Q: What does WC give for ordered Ga0.5Al0.5N (Pmmn) ([010]–[001] shear strain: +4.5%)?
A: The strain-induced change in total energy is 14.26 meV/atom and the shear stress τ is 11.38 GPa.

Q: What does r2SCAN+rVV10 give for MoTiSeTe3 (P3m1)?
A: The minimum optical phonon frequency ω_min at the Γ point (imaginary modes negative) is 21.47 1/cm.

Task: estimate the r2SCAN+rVV10 result for NiCo3V2 (Cmmm).
Answer: heat of formation -0.05 eV per atom

Task: estimate the DFT-r2SCAN result for SrRa2Br6 (P-62m) (keeping the Ba2SrBr6 lattice).
Answer: minimum optical phonon frequency ω_min at the Γ point (imaginary modes negative) 47.44 1/cm, average ε_∞ 3.524, mean long-wavelength refractive index 1.877 and refractive index difference n_e − n_o -0.031

Q: What does DFT-PBEsol give for RbNa2Sc3Se6 (Cm)?
A: The Debye temperature from elastic constants is 267.2 K.

Task: estimate the M08-SO result for Ca2Sn (Fm-3m) (on the lattice of Ca2Ge).
Answer: computed energy band gap 2.74 eV
In the lab, unstrained Ca2Sn (PbCl2 type, Pnma) shows a band gap of 0.9 eV.

Task: estimate the DFT-HSE06 result for Au2K6IBr3 (C2).
Answer: computed minimum direct band gap 3.948 eV

Q: What does r2SCAN+rVV10 give for Hf2PbCaO6 (Imm2)?
A: The average volume per atom is 13.3 Å3/atom.

Task: estimate the DFT-PBEsol result for CsCl-type GaCo ([001]–[110] shear strain: +2.25%).
Answer: minimum optical phonon frequency ω_min at the Γ point (imaginary modes negative) 229.6 1/cm

Task: estimate the DFT-HSE06 result for MgSbO2F (P21/m) (under uniaxial strain of -1% in the [001] direction).
Answer: computed energy band gap 4.36 eV

Task: estimate the DFT-HSE06 result for KNbO3 (P4mm) (-4.5% uniaxial strain along [001]).
Answer: computed energy band gap 2.86 eV

Q: What does rVV10 give for SnTiSe4 (C2/m) (under biaxial strain of +2.4% in the (100) plane, other dimensions fixed)?
A: The mean nearest-neighbour (NN) spacing is 2.660 Å, the shortest Sn–neighbor distance in the first coordination shell is 2.789 Å and the longest Sn bond length in the first coordination shell is 2.857 Å.

Q: What does DFT-HSE06 give for ordered NbMo0.5W0.5 (Ama2)?
A: The N(E) within ~0.4 eV of E_F is 0.781 states/eV per atom, the ω_max(Γ) of the simulation cell is 258.3 1/cm and the ΔH_mix relative to Nb3W (Pm-3n) and Mo3W (Pm-3n) is -29.20 meV/atom.

Task: estimate the DFT-r2SCAN result for Zn5CdS4Se2 (P3m1) (external pressure of 1 GPa).
Answer: (V − V_0)/V_0 -1.377 %

Q: What does GW (G0W0@r2SCAN) give for ScCsS2 (R-3m)?
A: The computed minimum direct band gap is 4.128 eV.

Q: What does PET-OMAD-S (machine-learned potential) give for TaTi2Mo5 (I4/mmm)?
A: The single-crystal elastic constant C44 is 33.35 GPa, the VRH Poisson's ratio is 0.390, the polycrystalline longitudinal sound velocity is 5.032 km s⁻¹, the transverse acoustic velocity v_T in polycrystalline form is 2.135 km s⁻¹ and the Debye temperature from elastic constants is 287.9 K.

Q: What does DFT-r2SCAN give for Ge5Si7 (P3m1) (keeping the Sn5Si7 lattice)?
A: The mean nearest-neighbour (NN) spacing is 2.553 Å and the mean distance between the germanium site and the 4 closest atoms is 2.575 Å.

Q: What does DFT-HSE06 give for SrMgZn5 (I-4m2)?
A: The computed energy band gap is 0.00 eV.

Task: estimate the MACE-MPA-0 (machine-learned potential) result for SnCdCu2S2TeSe (P1).
Answer: transverse acoustic velocity v_T in polycrystalline form 1.847 km s⁻¹ and Debye temperature from elastic constants 211.8 K

Q: What does DFT-PBEsol give for ZnCuCoZr (F-43m)?
A: The average volume per atom is 13.9 Å3/atom.

Q: What does DFT-HSE06 give for PdCoZr4 (P4/mmm)?
A: The heat of formation is -0.44 eV per atom.

Task: estimate the DFT-HSE06 result for ZnCd2PbSe4 (Pm) (biaxial ε_∥ = +2.4%, (001) plane).
Answer: average volume per atom 29.9 Å3/atom

Q: What does DFT-r2SCAN give for SnNaP (R3m)?
A: The electron effective mass m* is 0.28 mₑ.

Task: estimate the DFT-r2SCAN result for SnZrScN (P-3m1) (keeping the ScTiSnN lattice).
Answer: phonon-limited basal-plane resistivity at 300 K 12.68 μΩ cm, ρ_c (phonon-limited, 300 K) 39.69 μΩ cm, electron-phonon coupling constant λ 0.281 and electron MFP at 300 K 10.33 nm

Task: estimate the DFT-PBEsol result for Ti2MgC (R-3m).
Answer: average volume per atom 15.0 Å3/atom

Q: What does SevenNet-0 (machine-learned potential) give for Al4NbZr (P6/mmm)?
A: The heat of formation is -0.37 eV per atom.

Q: What does DFT-HSE06 give for VTi2C3 (Immm)?
A: The Debye temperature from elastic constants is 1011 K.

Task: estimate the PET-MAD-S 1.6 (machine-learned potential) result for Li2CaBaP2 (P-3m1).
Answer: average volume per atom 22.1 Å3/atom

Q: What does DFT-PBEsol give for KAgC2 (P4/mmm) (-0.75% biaxial strain in the (110) plane) (remark: without LO-TO splitting)?
A: The highest phonon wavenumber at q = 0 (without LO–TO splitting) is 2002 1/cm.
As measured, unstrained KAgC2 (P4/mmm) has a highest zone-centre phonon of 1963 cm⁻¹ (Raman).

Q: What does HSE06+D3(BJ) give for MoSbBi (I4/mmm) (external pressure of 4 GPa)?
A: The average volume per atom is 22.0 Å3/atom.

Task: estimate the GW (G0W0@PBEsol) result for Al2GaAs3 (P3m1) (biaxial ε_∥ = +2.4%, (11-20) plane).
Answer: computed energy band gap 1.46 eV

Q: What does HSE06+D3 give for RuO4 (C2/c) (external pressure of 6 GPa)?
A: The computed minimum direct band gap is 3.622 eV.